DFT results

According to r2SCAN+U+rVV10, tetragonal Pb₂FeO₃Br (P4/nmm) has a crystallographic density D_x of 8.35 g cm⁻³.
At the r²SCAN level, orthorhombic ordered Zr₀.₂₅Ti₀.₇₅Ni₃ (Pnnm) shows a crystallographic density D_x of 8.30 g cm⁻³, an energy of cohesion of 5.17 eV atom⁻¹ and a density of states at the Fermi level of 0.166 per eV per atom.
At the r²SCAN level, tetragonal V₂TcSi (P4₁22) shows a crystallographic density D_x of 7.34 g cm⁻³, an energy above the convex hull of competing phases of -23 meV/atom, an energy of cohesion of 5.72 eV atom⁻¹ and a density of states at the Fermi level of 0.56 per eV per atom.
At the r²SCAN level, tetragonal CaMn₂Sb₂ (P4mm) shows a volume of 28.5 Å3/atom.
According to r2SCAN+rVV10, Ca3Bi2 (R-3c) has a ΔE_f of -0.95 eV atom⁻¹. Experiment gives Ca3Bi2 (phase not stated) a formation enthalpy of -528 kJ/mol, or -1.094 eV/atom.
At the r2SCAN+rVV10 level, Rb2NaTlF6 (Fm-3m) shows a volume of 16.6 Å3/atom.
According to r2SCAN+rVV10, orthorhombic Na₅AuBi₂ (Pmm2) has a crystallographic density D_x of 5.12 g cm⁻³ and an energy of cohesion of 2.23 eV atom⁻¹.
At the r2SCAN+D4 level, demicheleite-(Cl) (bismuth sulfochloride) (Pnma) shows a volume of 26.1 Å3/atom. Measurements on it find a volume of 25.33 Å³/atom (diffraction).
At the r²SCAN level, orthorhombic WReCo₂Si₂ (Cmc2₁) shows a B_0 of 315 GPa.
At the GGA-PBE level, orthorhombic MgGa₄ (Immm) shows a total magnetic moment per atom of 0.00 μB per atom.
At the r2SCAN+rVV10 level, IO3 (R-3) shows a ΔE_f of -0.07 eV atom⁻¹.
At the r²SCAN level, monoclinic copper antimony disulfide (C2/c) (spin-paired calculation) shows a B_0 of 31 GPa. When CuSbS2 (Pnma) is measured, the bulk modulus is 49 GPa (single crystal, synchrotron single-crystal XRD in neon).